Bi₃LuO₆(011) slab [#14] by r2SCAN meta-GGA (remark: perhaps lowered by a distortion) -> surface energy 0.47 J m-2
SnHf₂B [#194], spin-orbit: if heavy by the Boltzmann equation for a metal (on r2SCAN's electron-phonon coupling, with PBEsol's spin-orbit correction) -> ρph(300 K) from r2SCAN with any SOC correction 15.52 μΩ-cm, phonon-limited resistivity at room temperature along the most conductive direction (r2SCAN, with any spin-orbit correction) 11.42 μΩ-cm, resistivity along the most resistive direction divided by that along the least resistive (r²SCAN, any spin-orbit correction included) 4.83, conduction-electron mean free path at room temperature calculated with r2SCAN plus any correction for spin-orbit interaction 13.7 nm, electron momentum relaxation time at room temperature (Drude model) 17.9 fs, r2SCAN square-wire resistivity ρ (w = 8 nm, T = 300 K, any SOC correction included) 23.8 μΩ-cm
VCrGa2 [I4/mmm] by DFT (PBEsol) -> largest atom-resolved magnetic moment 1.64 μB, Js 0.00 T, abs(P(EF)) 0.00 %
NbTaTiHfCN₃ [#47] by r2SCAN meta-GGA -> ΔHf -1.36 eV atom⁻¹
cubic SrTiO3 [Pm-3m] by r2SCANh -> calculated band gap 3.11 eV [lab value: band gap = 3.2 eV (powder, photoelectrochemical photocurrent spectrum)]
ReDy₆O₁₂ [#14] by HSE06 hybrid DFT (remark: 4f levels left out) -> calculated direct band gap 2.19 eV
Ga₂ZnGeN₄ [#121], temperature: 300 by Boltzmann equation in the hybrid HSE06 -> orientationally averaged κph at room temperature from the BTE with HSE06 force constants 87.69 W/mK, HSE06 lattice thermal conductivity along the least conductive direction at room temperature 87.0 W/mK, κL anisotropy (max/min) at room temperature from the HSE06 phonon BTE 1.04, average phonon broadening relative to mode frequency at room temperature from the BTE with the HSE06 hybrid functional 0.39 %, coherence (tunnelling) conductivity normalised to total κL at room temperature (HSE06 + BTE) 0.21 %
orthorhombic MgSiN2 [Pna21] by r2SCANh -> electronic dielectric constant 3.97, lowest zone-center optical phonon frequency 226 cm-1, highest Γ-point phonon frequency including LO–TO splitting 1051 cm-1
Sn₂Lu₂O₇ [#92] by HSE06 hybrid DFT -> total magnetic moment per atom 0.00 Bohr magnetons per atom
SbOCl [#14] by r2SCAN+rVV10 -> density 4.40 g/cm^3, energy relative to competing phases -16 meV atom⁻¹, crystal binding energy relative to isolated atoms 3.66 eV atom⁻¹ [lab value: density = 4.31 g/cm³]
CuSi₂N₃ [#36] by HSE06 hybrid DFT -> calculated band gap 3.46 eV
CuNi₂Mn₃(0001) slab [#164] by r2SCAN meta-GGA -> surface energy 1.85 J m-2
Ta₃DySe₆ [#182] by r2SCAN+rVV10 -> density 8.78 g/cm^3, energy relative to competing phases -30 meV atom⁻¹
Ti₂NiO₅ [#15] by r2SCAN+U -> ΔHf -2.77 eV atom⁻¹
Sr3Sn2O5S2 [I4/mmm] by r2SCAN+rVV10 -> electron DOS mass 0.27 m_e, hole density-of-states effective mass 3.70 m_e, smallest splitting between the lowest and next conduction bands near the conduction band minimum 1.95 eV, electron effective mass in the lightest direction 0.22 m_e, heaviest principal electron mass 0.31 m_e, magnitude of the exchange splitting of the conduction band edge 0.00 eV
Ta₃Sc₂CoBa₆O₁₈ [#187] by r2SCAN+rVV10 -> bulk modulus 152 GPa
NiAs-type AlP by r2SCAN meta-GGA -> λep⟨(ħω)²⟩ in r²SCAN, including any correction for spin–orbit coupling 253 meV², ω_log (r2SCAN, with any SOC correction) 26.0 meV
Tc₂AcLaO₁₀ [#115] by r2SCAN with independent particles and HSE06's gap, where absorption reaches 1 per μm (remark: by direct transitions alone, 0.16 eV above the indirect gap) -> photon energy at α = 1 × 10⁴ cm⁻¹ 3.10 eV
RhAlO₃(01-15) slab [#160] by r2SCAN meta-GGA (remark: may be polar) -> surface energy 1.76 J m-2
TbFeO3 [R3c] by r2SCAN+U -> density 7.49 g/cm^3, energy relative to competing phases 53 meV atom⁻¹ [lab value: TbFeO3 (Pnma): density = 7.657 g/cm³ (single crystal, X-ray density, X-ray diffraction)]
KI [#194] by r2SCAN meta-GGA -> density 3.08 g/cm^3, energy relative to competing phases 21 meV atom⁻¹, crystal binding energy relative to isolated atoms 2.74 eV atom⁻¹ [lab value: KI (Fm-3m): density = 3.12 g/cm³ (293 to 298 K), cohesive energy = 125.1 kcal/mol]
Al₃CuDy [#107] by r2SCAN meta-GGA -> shear modulus μ 52 GPa, Young modulus 132 GPa
MnCrV₂Si(10-1) slab [#8] by r2SCAN meta-GGA -> surface energy 2.45 J m-2
ZrCu [P4/nmm] by r2SCAN meta-GGA -> density 7.42 g/cm^3, energy relative to competing phases 40 meV atom⁻¹, crystal binding energy relative to isolated atoms 4.92 eV atom⁻¹, density of states at the Fermi level 0.59 per eV per atom [lab value: ZrCu (amorphous): density = 7.3 g/cm³ (melt-spun metallic glass ribbon)]
SrLi₂O(111) slab [#129] by r2SCAN meta-GGA -> surface energy 0.53 J m-2
Re₂VTa₂ [#139] by r2SCAN meta-GGA -> ΔHf -0.39 eV atom⁻¹
Sn₃PdO₈ [#65] by HSE06 hybrid DFT -> calculated direct band gap 2.44 eV, calculated SOC-corrected band gap 2.44 eV, density 7.03 g/cm^3, energy relative to competing phases 51 meV atom⁻¹
TaSn₂Pb₄AsO₁₃ [#4], temperature: 300 by r2SCAN meta-GGA -> largest principal value of the r2SCAN BTE lattice thermal conductivity tensor at room temperature 1.26 W/mK, average lattice thermal conductivity κL at room temperature without isotope scattering (Boltzmann transport equation, r2SCAN) 1.24 W/mK, τ_4ph⁻¹/τ_tot⁻¹ for heat-carrying modes (r2SCAN-BTE, T = 300 K) 15.1 %, κ-weighted median phonon MFP (r2SCAN, BTE, 300 K) 2.2 nm, lattice thermal conductivity along the a axis at room temperature from the Boltzmann transport equation with r2SCAN 1.25 W/mK, lattice thermal cond. κ_latt ∥ b (T = 300 K, r2SCAN, Boltzmann eq.) 1.25 W/mK
Cd2SnGeP4 [I-4] by r2SCANh -> electronic dielectric constant 9.86, lowest zone-center optical phonon frequency 64 cm-1, highest Γ-point phonon frequency including LO–TO splitting 387 cm-1
MoO₃ [#185] by r2SCAN+U -> density 3.91 g/cm^3, energy relative to competing phases 9 meV atom⁻¹ [lab value: MoO3 (molybdite, orthorhombic, Pnma): density = 4.692 g/cm³ (294 K)]
BN [Amm2] by a learned potential, quasi-harmonic to first order, on a structure that the potential relaxed and DFT didn't -> mean linear thermal expansivity at room temperature calculated with a machine-learned force field (MLFF) 0.5 ×10⁻⁶ K⁻¹, average linear CTE (300–1000 K, MLIP) 2.3 ×10⁻⁶ K⁻¹, Grüneisen parameter γ at room temperature (MLIP) 0.20, constant-volume temperature derivative of pressure at room temperature from a machine-learned force field 0.38 MPa/K, MLIP-predicted coefficient of thermal expansion αa at room temperature -0.6 ×10⁻⁶ K⁻¹, αb (300 K, MLIP) -0.2 ×10⁻⁶ K⁻¹ [lab value: BN (hexagonal): linear thermal expansion coefficient = 1.2 10⁻⁶/K (in the basal plane, 298 K, pyrolytic (CVD), turbostratic); BN (phase not stated): linear thermal expansion coefficient = 1.2 10⁻⁶/K]
Sc₆BiSe₅ [#12] by phonons alone in r2SCAN, at 300 K -> mean free path of conduction electrons at room temperature with the r2SCAN meta-GGA 2.5 nm